TaTe4Cl (C2/c) by PET-OMAD-S+D3(BJ) (machine-learned potential) -> V/N 25.9 Å3/atom
intermetallic Y3PdAg2 (P4/mmm) by MACE-MPA-0 (machine-learned potential) -> V/N 23.5 Å3/atom
In5NP2Sb2 (Cm) by MACE-MPA-0 (machine-learned potential) -> V/N 27.7 Å3/atom
intermetallic Zr8Pt2InGa5 (I4/mmm) by r²SCAN -> V/N 18.9 Å3/atom
intermetallic WMo2Ru5 (Fmm2) by HSE06 -> V/N 14.1 Å3/atom
Hg3Zn3Cd2S6Se2 (P1) by Stillinger-Weber (force field) -> V/N 23.7 Å3/atom
BaZrF6 (Cmme) by r²SCAN -> V/N 14.9 Å3/atom; vs expt.: volume 15.02 Å³/atom (293 K, diffraction)
yttrium gallium germanide (Y2GaGe2) (C2/m) by HSEsol -> V/N 20.8 Å3/atom
Al4GaN2P3 (I-4m2) by r²SCAN -> V/N 15.8 Å3/atom
intermetallic FeCo4Al3 (P4/mmm) by PET-OMat-S (machine-learned potential) -> V/N 11.6 Å3/atom
iridium zinc germanide (Ir6Zn5Ge) (Cmmm) by PET-MAD-S 1.6 (machine-learned potential) -> V/N 13.5 Å3/atom
lutetium scandium germanide (LuScGe2) (Pm) by PET-OMat-S (machine-learned potential) -> V/N 20.4 Å3/atom
Sr2Pb2SiGe (Pmn21) by PBEsol -> V/N 28.1 Å3/atom
intermetallic ScPdCu2Ni2 (Imm2) by PET-OMat-S (machine-learned potential) -> V/N 13.3 Å3/atom
Si3GeC4 (Amm2) by r²SCAN -> V/N 11.2 Å3/atom
intermetallic Fe2CoPdNi2 (C2/m) by MACE-MPA-0 (machine-learned potential) -> V/N 12.2 Å3/atom
AgPbAsS3 (P21/c) by PET-MAD-S 1.6 (machine-learned potential) -> V/N 24.0 Å3/atom; vs expt.: volume 22.90 Å³/atom (diffraction)
HfSbTe4 (C2/m) by r²SCAN+D3(BJ) -> V/N 32.0 Å3/atom
NbTa3Se3S3 (Pm) by PET-OMat-S (machine-learned potential) -> V/N 19.4 Å3/atom
YScTaNbO8 (P2) by MACE-MPA-0 (machine-learned potential) -> V/N 12.6 Å3/atom
intermetallic IrRu4Ni3 (P2/m) by HSE12 -> V/N 12.4 Å3/atom
intermetallic Mg5Ni (P4/mmm) by PET-MAD-S 1.6 (machine-learned potential) -> V/N 19.5 Å3/atom
intermetallic Ta3Fe (Pm-3n) by EAM (force field) -> V/N 16.6 Å3/atom
La2GaSi5 (Amm2) by PBEsol -> V/N 19.5 Å3/atom